- copper (Cu) in No. 225: DFT (r2SCAN) bulk modulus 162 GPa; vs lab value: bulk modulus = 135.3 GPa (single crystal, from literature single-crystal elastic constants)
- zirconium(IV) carbide (ZrC) in No. 225: DFT (r2SCAN) bulk modulus 230 GPa; vs lab value: bulk modulus = 206 GPa (298 K)